DFT results

Task: estimate the GFN1-xTB (tight binding) result for monoclinic WMoS₂Se₂ (Cm, No. 8) ([010], [001] shear strain component = +3.6%) (remark: doubtful: it relaxed to a cell whose proportions differ from the given one's by over 8%).
Answer: theoretical smallest direct gap 1.615 eV
When WMoS2Se2 (alloy, P63/mmc) is measured, the optical gap is 1.74 eV (nanostructure, UV-Vis absorbance).

Task: estimate the PBEsol result for orthorhombic SiSn (Fmmm, No. 69).
Answer: volume 28.1 Å³/atom

Task: estimate the PET-OMat-S (machine-learned potential) result for 2H-SiGe (-2.4% equibiaxial strain in (0001)).
Answer: lowest optical phonon at the zone centre (negative if imaginary) 70.81 cm⁻¹

Task: estimate the PBEsol result for beta-silicon carbide.
Answer: theoretical smallest direct gap 4.444 eV
As measured, it has a smallest direct gap of 6.0 eV (3C, 298 K).

Q: What does PBEsol give for YNi2Si2 (I4/mmm) (at 8 GPa)?
A: The lattice constant a is 3.857 Å, the lattice constant c is 9.319 Å, the density is 6.286 g/cm³, the mean distance to the nearest neighbour is 2.392 Å, the shortest distance from Si to its first shell of neighbours is 2.248 Å and the longest distance from Si to its first shell of neighbours is 2.351 Å.
When YNi2Si2 (I4/mmm) at ambient pressure is measured, a = 3.963, c = 9.544 Å (powder X-ray diffraction).

Task: estimate the HSE06@PBE result for monoclinic HgAlInO₂Se₂ (C2, No. 5).
Answer: theoretical band gap 1.70 eV

Q: What does r²SCAN give for an isolated sheet of WSSe (isotropic in-plane strain of -2.4%) (remark: doubtful)?
A: The ionization potential is 5.89 eV.

Task: estimate the AM05 result for tetragonal CdZn₄O₅ (I4̄m2, No. 119).
Answer: theoretical band gap 0.26 eV

Q: What does MACE-MPA-0 (machine-learned potential) give for monoclinic RuNiGeSi (Pm, No. 6)?
A: The volume is 13.7 Å³/atom.

Task: estimate the PBEsol result for monoclinic Fe₃CoNi₈ (P2/m, No. 10) (+2.25% strain applied along the [001] axis).
Answer: magnetic moment 1.27 μB/atom

Task: estimate the HSE06@PBE result for MgCd2Zn3O6 (C222).
Answer: theoretical band gap 2.02 eV

Q: What does PBE give for monoclinic Ga₃AlN₄ (Cm, No. 8) (+2% equibiaxial strain in (001))?
A: The longest distance from N to its first shell of neighbours is 2.015 Å and the strain normal to the (001) plane is -1.612 %.

Q: What does PBEsol give for trigonal SrInAs (P3m1, No. 156)?
A: The lattice constant a is 4.286 Å, the lattice constant c is 5.488 Å, the density is 5.274 g/cm³ and the mean distance to the nearest neighbour is 2.875 Å.

Q: What does SevenNet-0 (machine-learned potential) give for hexagonal Ni₆BSi₂ (P6̄2m, No. 189) ((0001) plane strained biaxially by +1%, remaining dimensions unchanged)?
A: The energy relative to the unstrained cell is 2.704 meV/atom and the mean in-plane stress, positive in tension is 4.128 GPa.

Task: estimate the PBEsol result for an isolated sheet of Hf₂ZrSe₆ (isotropic in-plane strain of -1.5%).
Answer: ionization potential 5.31 eV

Task: estimate the rev-vdW-DF2 result for trigonal W₂Re₂SeTe₇ (P3m1, No. 156).
Answer: magnetic moment 0.09 μB/atom

Q: What does PBE+U give for orthorhombic V₃O₇F (Cmmm, No. 65)?
A: The lattice constant a is 6.259 Å, the lattice constant b is 10.20 Å and the lattice constant c is 3.648 Å.

Task: estimate the PET-OMAD-S (machine-learned potential) result for tetragonal tungsten diarsenide (I4/mmm, No. 139).
Answer: elastic constant C11 120.5 GPa, elastic constant C12 50.91 GPa, elastic constant C13 13.34 GPa, elastic constant C33 41.16 GPa and elastic constant C44 -2.18 GPa

Q: What does LAK give for an isolated sheet of tungsten ditelluride (isotropic in-plane strain of +1.6%)?
A: The theoretical band gap is 0.95 eV.

Q: What does MS2 give for an isolated sheet of HfZrS₄ (isotropic in-plane strain of +6%)?
A: The electron affinity is 4.93 eV.

Task: estimate the r²SCAN result for HfRhGe (P-62m) (-3% biaxial strain in the (0001) plane, other dimensions held).
Answer: mean distance to the nearest neighbour 2.546 Å, shortest distance from Rh to its first shell of neighbours 2.446 Å and longest distance from Rh to its first shell of neighbours 3.074 Å

Task: estimate the PET-OMat-S (machine-learned potential) result for tetragonal Fe₉Ga₂Ge (I4/mmm, No. 139).
Answer: shear modulus (Hill average) 44.97 GPa, Young's modulus (Hill average) 119.1 GPa, elastic constant C11 237.1 GPa, elastic constant C12 -6.39 GPa, elastic constant C13 109.0 GPa and elastic constant C33 121.9 GPa

Task: estimate the GW (G₀W₀@PBE) result for wurtzite GaAs (P63mc).
Answer: theoretical band gap 0.90 eV
In the lab, GaAs (phase not stated) shows a band gap of 1.43 eV (E0 gap).

Q: What does PBE give for monoclinic GaAl₂N₂P (P2₁, No. 4) (+3% strain applied along the [100] axis)?
A: The hole mass (harmonic mean over directions) is 0.472 m_e, the energy relative to the unstrained cell is 8.046 meV/atom and the uniaxial stress, positive in tension is 6.385 GPa.

Task: estimate the r²SCAN result for tetragonal MnCoPd₃Ni₃ (P4̄m2, No. 115).
Answer: volume 12.8 Å³/atom

Q: What does r²SCAN give for rock-salt TiC (Fm-3m) (at 8 GPa)?
A: The volume is 9.9 Å³/atom.
Experiment gives TiC (Fm-3m) at ambient pressure a volume of 10.13 Å³/atom (diffraction).

Q: What does PBE+U give for LiPbV2F9 (C2/c)?
A: The lattice constant a is 6.795 Å, the lattice constant b is 13.95 Å, the lattice constant c is 7.685 Å and the β of the conventional cell is 90.30 °.

Task: estimate the revPBE result for RhCo3 (Cmmm) (remark: doubtful: it includes the strain energy of another functional's geometry).
Answer: formation energy 0.05 eV/atom

Task: estimate the GLLB-SC result for monoclinic HfTiS₄ (P2/m, No. 10).
Answer: theoretical smallest direct gap 0.860 eV

Task: estimate the PBEsol result for rhombohedral germanium monosulfide (R3m, No. 160) (-1.5% equibiaxial strain in (0001)).
Answer: energy relative to the unstrained cell 3.642 meV/atom and mean in-plane stress, positive in tension -1.886 GPa

Q: What does PBEsol give for trigonal IrOTe (P3m1, No. 156)?
A: The density is 11.36 g/cm³, the mean distance to the nearest neighbour is 2.335 Å, the lattice constant a is 3.508 Å, the lattice constant c is 4.608 Å and the mean distance from the Ir site to its 6 nearest neighbours is 2.387 Å.

Q: What does PBE give for rhombohedral NaBiH₆ (R3̄, No. 148) (-0.75% equibiaxial strain in (0001)) (remark: doubtful)?
A: The lattice constant a is 5.047 Å and the lattice constant c is 15.01 Å.